Computed values

| compound | space group | measured | theory | cell volume per atom [Å³/atom] |
|---|---|---|---|---|
| BiCo2F9 | C2 | - | r2SCAN+U | 14 |
| Pb2OI2 | P21/m | - | r2SCAN+rVV10 | 34 |
| Ni2Sc3B2N3 | I4/mmm | - | r2SCAN | 10 |
| NaGaH₄ | Cmcm, orthorhombic | volume 13.32 Å³/atom (diffraction) | r2SCAN | 13 |
| MnNiRuGa | F4̄3m, cubic | - | r2SCAN+rVV10 | 13 |
| Ta₄MoCN₄ | Amm2, orthorhombic | - | r2SCAN+rVV10 | 11 |
| Ti₂WAu | Fm3̄m, cubic | - | r2SCAN | 16 |
| Cs₂Sr₃Si₈ | R3̄m, rhombohedral | - | r2SCAN | 37 |
| ZrRhSb | F-43m | - | r2SCAN | 21 |
| Mo2Mn4GaAl | R-3m | - | r2SCAN | 14 |
| U₃BC₃ | P4/nmm, tetragonal | - | r2SCAN | 14 |
| Sc₃CoRuGa₄ | P6̄, hexagonal | - | r2SCAN | 16 |
| Rb₂HfSb₂ | Ibam, orthorhombic | - | PBE | 44 |
| NaBiS₂ | R3̄m, rhombohedral | - | PBE | 24 |
| MnS₃ | Pnma, orthorhombic | - | PBE | 16 |
| Fe₄BeB | I422, tetragonal | - | r2SCAN | 10 |